DFT results

formula; space group; system; method; remark; result; expt.
Co2NiSn; P4/mmm, #123; -; DFT (PBEsol); "doubtful: it relaxed to a cell whose proportions differ from the given one's by over 8%; without LO-TO splitting"; highest Γ-point phonon frequency 273 cm^-1; -
Fe2Pt7; P-31m, #162; -; DFT (r2SCAN); -; net magnetization 1.03 μB/atom; -
PbMn2Cl6; P-31m, #162; under uniaxial strain of +2% in the [0001] direction; DFT (r2SCAN); -; volume 25.8 Å^3/atom; -
Fe2Co; P-3m1, #164; (0001) plane strained biaxially by -1.2%; MEAM (force field); -; "strain energy E_s 4.577 meV per atom; mean in-plane stress σ_∥ (positive = tensile) -5.382 GPa"; -
C14H24Pb2; C2/m, #12; -; DFT-LDA; doubtful: it includes the strain energy of another functional's geometry; formation energy per atom 0.05 eV per atom; -
Mn2Pd3Ni; C2/m; -0.8% uniaxial strain along [010]; DFT (PBEsol); -; net magnetization 1.51 μB/atom; -
NaZrPO5; C2/c, #15; -; DFT (PBEsol); -; calculated E_g 4.09 eV; -
MnFe2PdPt2; P4mm, #99; -; DFT (r2SCAN); not the ground state; B_0 189 GPa; -
Ba5Zn6; P-6m2, #187; -; PET-OMat-S (machine-learned potential); -; formation energy per atom -0.16 eV per atom; -
Ta3NbCo8Ga4; Pm-3m, #221; ferromagnetic; DFT (r2SCAN); doubtful: it includes the strain energy of another functional's geometry; formation energy per atom -0.38 eV per atom; -
CaCu6Ga2; P4/mmm; -; hybrid DFT (HSE06); -; density of states within about 0.2 eV of the Fermi energy 0.315 states/eV per atom; -
ZrPd2Ge3; I4/mmm, #139; -; PET-OMat-S (machine-learned potential); -; lowest zone-centre optic mode frequency (negative when imaginary) -73.02 cm^-1; -
Pb4HgTe5; C2/m; -; GFN1-xTB (tight binding); without LO-TO splitting; highest Γ-point phonon frequency 156 cm^-1; -
Pd3Ga7; Im-3m, #229; -; DFT (PBEsol); -; volume 16.6 Å^3/atom; -
Na4CuCl5; R3m, #160; -; vdW-DF-C09; -; CBM effective mass 0.50 mₑ; -
Fe6BGe2; P-62m, #189; -; MACE-MPA-0 (machine-learned potential); -; volume 11.2 Å^3/atom; -
Cs2PdZnBr6; I4/mmm, #139; -; DD-r2SCANH; -; "calculated minimum direct band gap 3.144 eV; median energy of optical excitations 9.234 eV"; -
TiSb; P213; on the lattice of ZrSb; TM; -; density of states within about 0.2 eV of the Fermi energy 0.662 states/eV per atom; -
thiourea (CH4N2S); Pnma, #62; -; rVV10; -; volume 10.5 Å^3/atom; volume = 11.27 Å³/atom (diffraction)
CdHgSSe; Ima2, #46; (001) plane strained biaxially by +3%; DFT (r2SCAN); -; "distance from mercury to the furthest atom in its first coordination sphere 2.679 Å; strain perpendicular to the (001) plane -4.654 %"; -
HfRh2Cu; P4/mmm; -; PET-MAD-S 1.6 (machine-learned potential); -; B_0 209 GPa; -
RbHgNO3Cl2; P63/mmc, #194; -; CAM-B3LYP; -; calculated E_g 8.25 eV; -
Hf2TiNiSi4; Pmm2; -; hybrid DFT (HSE06); -; density of states within about 0.2 eV of the Fermi energy 0.293 states/eV per atom; -
CaCoAgSi2; I-4m2; on the lattice of CaCoCuSi2; DFT (r2SCAN); -; "polycrystalline shear wave velocity 3.655 km s⁻¹; θ_D from the mean sound velocity 487.8 K"; -